## TaSbO3 [F-43m]
r2SCAN+D4 results
calculated band gap: 0.90 eV

## TiBeSi [P-6m2]
r2SCAN results
calculated band gap: 0.00 eV

## ZnS [Pm-3n]
r2SCANh results
calculated band gap: 3.21 eV
experimental value: ZnS (β (cubic)): band gap = 3.6 eV (direct)

## LiMg2ReN4 [Pmn21]
PBE results
calculated band gap: 2.80 eV

## Li3BaCuSe3 [Pmm2]
HSE06 results
calculated band gap: 2.00 eV

## Cs2NaCoF6 [R-3m]
r2SCAN+U results
calculated band gap: 2.43 eV

## K2NaAlAs2 [Ibam]
HSEsol results
calculated band gap: 1.87 eV

## RbZnP [P63/mmc]
HSE06 results
calculated band gap: 1.41 eV

## PbO [Cmc21]
HSE06+D3 results
calculated band gap: 2.18 eV
experimental value: PbO (tetragonal, P4/nmm): band gap = 1.9 eV (indirect)

## Pt2Mo-type VNi2 [Immm]
PBE results
calculated band gap: 0.00 eV

## Ba2ThS6 [I41/amd]
HSE06 results
calculated band gap: 1.91 eV
experimental value: Ba2ThS6 (P42/nmc): band gap = 2.46 eV (optical measurement)

## CaSiF6 [Fm-3m]
HSE06 results
calculated band gap: 9.72 eV